Calculated properties

- CS14 [R-3m, no. 166], 3 GPa: rVV10 hole mass (harmonic mean over directions) 2.172 m_e
- lanthanum(III) phosphate (LaPO4) [I4_1/a, no. 88]: SOGGA11-X computed smallest direct gap 9.361 eV; vs experimental value: LaPO4 (P21/c): optical gap 8.0 eV (host exciton creation energy near 10 K)